- Ge1 Ir1 Ni1 Si1 (Pm): PBE density of states within about 0.2 eV of the Fermi level 0.379 states/eV per atom
- B6 Ba3 Co8 (Fmmm): PBE lattice constant a 5.361 Å, lattice constant b 9.862 Å, lattice constant c 16.22 Å
- O8 Ti3 Zr1 (P3m1): r2SCAN (remark: doubtful: it includes the strain energy of another functional's geometry) formation energy -3.27 eV/atom
- orthorhombic tridymite (SiO2) (C222_1), -1.5% uniaxial strain along [010]: Vashishta (force field) volume 14.3 Å³/atom; vs measured: unstrained SiO2 (C2221): volume 15.08 Å³/atom (diffraction)
- Nb3Mo2CN4 (Amm2): SevenNet-0 (machine-learned potential) bulk modulus 296 GPa
- As1 Li1 O3 (R3m): PBE+D3(BJ) (remark: doubtful: the cell is unstable against strain in DFT) elastic constant C11 62.36 GPa, elastic constant C12 27.21 GPa, elastic constant C13 -14.59 GPa, elastic constant C33 25.98 GPa, elastic constant C44 -8.90 GPa
- Si3Ge5 (Pm): r2SCAN formation energy 0.01 eV/atom
- Al2 C4 Cr3 Ti3 (P-3m1): SevenNet-l3i5 (machine-learned potential) elastic constant C44 70.91 GPa
- Ag4 Cl3 F1 (P4/mmm), +1% biaxial strain in the (110) plane: PBEsol theoretical smallest direct gap 1.901 eV
- In1 Na2 O4 Sc1 (P-3m1): PBEsol (remark: without LO-TO splitting) highest zone-center phonon frequency 611 cm-1
- infinite-layer CaFeO2 (P4/mmm): PET-OMat-S (machine-learned potential) elastic constant C44 21.82 GPa, Poisson's ratio (Hill average) 0.279, longitudinal speed of sound in a polycrystal 6.357 km/s, transverse speed of sound in a polycrystal 3.518 km/s, elastic Debye temperature 498.8 K
- Al3 Ga1 N8 Sc4 (Pm), +2% uniaxial strain along [100]: PET-OMAD-S (machine-learned potential) energy relative to the unstrained cell 4.704 meV/atom, uniaxial stress, positive in tension 7.463 GPa
- Ga1 O3 Sc1 (C2/m): MACE-MPA-0+D3(BJ) (machine-learned potential) volume 11.9 Å³/atom
- As1 B1 In1 P1 (Pmm2): PET-OMAD-S (machine-learned potential) lowest optical phonon at the zone centre (negative if imaginary) 95.61 cm⁻¹
- Al3 La2 O9 Y1 (Cmmm), -1.6% biaxial strain in the (001) plane: MACE-MPA-0 (machine-learned potential) energy relative to the unstrained cell 6.692 meV/atom, mean in-plane stress, positive in tension -6.336 GPa
- W2MoO9 (Cmmm), +0.75% shear strain between [001] and [010]: PBEsol theoretical smallest direct gap 0.997 eV